Calculated properties

formula, symmetry, system, theory, remark, result, expt.
TiTa2C2, "Immm, orthorhombic", -, r²SCAN+SOC, -, DOS near E_F (about ±0.2 eV) 0.414 states/eV per atom, -
SrRuO4F, "C2/m, monoclinic", on the lattice of CaRuO4F, r2SCAN, -, DOS near E_F (about ±0.4 eV) 0.366 states/eV per atom; spin polarization near E_F 91.67 %; largest on-site spin moment 0.453 μ_B, -
Cu2HgSiSTe3, "Cm, monoclinic", -, r2SCAN, doubtful: the gap is so narrow that the bands may be inverted, electron effective mass m* 0.16 m0, -
Bi2Te3-type indium sesquitelluride, -, -1.2% uniaxial strain along [0001], r²SCAN+D3(BJ), -, V/N 31 Å^3/atom, unstrained In2Te3 (F-43m): volume = 35.18 Å³/atom (diffraction)
MgCu2O4, "I4_1/a, tetragonal", -, HSE06, -, calculated minimum direct energy gap 2.129 eV, -
Mg2GeSiN4, "I-4, tetragonal", -, PBEsol+U, -, average high-frequency dielectric constant 4.752; directionally averaged long-wavelength refractive index 2.180; n_e − n_o 0.084, -
Mg3ZnGe4O12, "C2, monoclinic", -, r2SCAN, -, ΔH_f -2.2 eV per atom, -
NaTlSe2, "R3m, rhombohedral", -, LDA, -, V/N 24 Å^3/atom, -
rhombohedral Al4C3, R-3m, -1% uniaxial strain along [1-100], HSE06, -, calculated minimum direct energy gap 2.908 eV, -
Y10PN, P2/m, +2% biaxial strain in the (001) plane, PET-OMat-S (machine-learned potential), -, V/N 30 Å^3/atom, -
Mg3CdTeS3, R3m, -1% uniaxial strain along [11-20], SCAN+rVV10, -, E_strained − E_unstrained 0.838 meV atom⁻¹; tension-positive uniaxial stress -0.455 GPa, -
CaPbZr2O6, "Imm2, orthorhombic", -, HSE06+BSE, -, index of refraction at 589 nm (excitons included) 2.453, -
HfZr2Ru3, "P4/mmm, tetragonal", -4.5% uniaxial strain along [001], PBEsol, -, DOS near E_F (about ±0.2 eV) 0.333 states/eV per atom; E_strained − E_unstrained 35.32 meV atom⁻¹; tension-positive uniaxial stress -15.56 GPa, -
pyrite-type SiN2, -, +2% uniaxial strain along [111], M05, -, calculated VBM–CBM gap 7.0 eV, -
Hf2NbIn, "P4/mmm, tetragonal", -, HSE12, doubtful, Fermi-surface average of v_F 5.447 10⁵ m/s, -
Mg4AuIn, "I422, tetragonal", -, SCAN, -, DOS near E_F (about ±0.2 eV) 0.335 states/eV per atom, -
Rb2MnPbS4, "I-42m, tetragonal", -, AM05, not the ground state, largest on-site spin moment 4.225 μ_B, -
tungsten(IV) oxide, "Fm-3m, cubic", +0.5% biaxial strain in the (001) plane, MS2, -, calculated VBM–CBM gap 0.0 eV, -
Mg3CdSe4, "R-3m, rhombohedral", -, r2SCAN, -, calculated minimum direct energy gap 2.018 eV, -
YAgSeS, P3m1, "+1% biaxial strain in the (0001) plane, other dimensions held", HSE06, -, calculated VBM–CBM gap 2.6 eV, -
VIrRh2, P4/mmm, -, LDA, -, DOS near E_F (about ±0.4 eV) 0.722 states/eV per atom, -
Ag2InGaSe4, "I-42m, tetragonal", -, PET-OMat-S (machine-learned potential), -, V/N 27 Å^3/atom, -
KMgPCl6, "P312, trigonal", +2.4% biaxial strain in the (10-10) plane, r2SCAN, -, lowest Γ-point phonon frequency excluding acoustic modes (imaginary reported as negative) 44.95 1/cm; average high-frequency dielectric constant 3.018; directionally averaged long-wavelength refractive index 1.737, -
chalcopyrite ZnGeP2, I-42d, +3.6% biaxial strain in the (001) plane, r2SCAN, -, V/N 21 Å^3/atom, unstrained ZnGeP2 (I-42d): volume = 20.05 Å³/atom (diffraction)
zirconium(IV) telluride, "R-3m, rhombohedral", -1% biaxial strain in the (0001) plane, r²SCAN+D3(BJ), without LO-TO splitting, maximum zone-center phonon frequency (no LO-TO splitting) 219 1/cm, -
Cs2H2SSe, Pm, -, GW (G0W0 from r²SCAN), -, calculated VBM–CBM gap 5.2 eV, -
MgScS2, "R-3m, rhombohedral", -, HISS, -, incompressibility 95 GPa, -
Hg2SeTe, "R3m, rhombohedral", -, Stillinger-Weber (force field), -, V/N 31 Å^3/atom, -
CaCuF6, R-3, +1.6% biaxial strain in the (0001) plane, PBEsol, without LO-TO splitting, maximum zone-center phonon frequency (no LO-TO splitting) 550 1/cm, -
CaH2CdO2Cl2, "P3m1, trigonal", -, MACE-MPA-0+D3(BJ) (machine-learned potential), -, Voigt–Reuss–Hill shear modulus 13.66 GPa; polycrystalline Young's modulus (Hill) 36.67 GPa; C11 83.57 GPa; C12 38.84 GPa; C13 25.27 GPa; C33 38.10 GPa, -
IrGa2, "Fm-3m, cubic", -, LDA, -, DOS near E_F (about ±0.2 eV) 0.417 states/eV per atom; Fermi-surface average of v_F 8.869 10⁵ m/s; Voigt–Reuss–Hill shear modulus 28.33 GPa; polycrystalline Young's modulus (Hill) 80.33 GPa; C11 190.1 GPa; C12 149.8 GPa, -
NbTe2Br2, P-1, -, rVV10, without LO-TO splitting, maximum zone-center phonon frequency (no LO-TO splitting) 248 1/cm, -